DFT results

SevenNet-0 (machine-learned potential) gives YOF in P4/nmm, no. 129 an average volume per atom of 12.0 Å³/atom. Measurements on YOF (R-3m) find a volume of 13.10 Å³/atom (diffraction).

DFT-r2SCAN predicts that Pb2HgSeTe2 in P1 has an average volume per atom of 32.9 Å³/atom.

DFT-PBEsol gives the rubidium magnesium cadmium fluoride Rb2MgCdF6 in Fm-3m, no. 225 an average volume per atom of 15.1 Å³/atom.

DFT (LDA) predicts that Sc3TiRh2 in P4mm has an average volume per atom of 17.2 Å³/atom.

TM predicts that 9R Cu has an average volume per atom of 11.3 Å³/atom. In the lab, Cu (Fm-3m) shows a volume of 11.81 Å³/atom (diffraction).

PET-OMat-S (machine-learned potential) gives ordered AlP0.75As0.25 in P-4m2, no. 115 an average volume per atom of 21.5 Å³/atom.

DFT-PBEsol predicts that LuAlSi2O7 in C2 has an average volume per atom of 10.8 Å³/atom.

DFT-PBEsol gives B3PAsSb in P3m1, no. 156 an average volume per atom of 14.3 Å³/atom.

DFT-PBEsol gives the copper indium selenide CuInSe2 in P-4m2, no. 115 an average volume per atom of 24.1 Å³/atom. As measured, CuInSe2 (I-42d) has a volume of 24.26 Å³/atom (diffraction).

DFT-r2SCAN gives TaLaPbSrO6 in Cm, no. 8 an average volume per atom of 15.4 Å³/atom.

DFT (LDA) gives A15 RhNb3 ((001) biaxial strain, ε = +1.5%) an average volume per atom of 16.7 Å³/atom. When unstrained RhNb3 (Pm-3n) is measured, the volume is 16.73 Å³/atom (diffraction).

DFT-r2SCAN predicts that the Ag-Pt compound Ag9Pt in P4/mmm, no. 123 has an average volume per atom of 17.0 Å³/atom.

PET-OMat-S (machine-learned potential) gives Al3Cu3SeS5 in P31m, no. 157 an average volume per atom of 19.4 Å³/atom.

DFT-PBEsol gives the cesium rubidium silver antimonide CsRbAgSb in Ama2, no. 40 an average volume per atom of 38.5 Å³/atom.

DFT (LDA) gives rhombohedral TiBaO3 an average volume per atom of 12.3 Å³/atom. When it is measured, the volume is 12.84 Å³/atom (diffraction).

DFT (LDA) predicts that the scandium indium aluminum nitride Sc2InAlN4 in P4mm, no. 99 has an average volume per atom of 10.7 Å³/atom.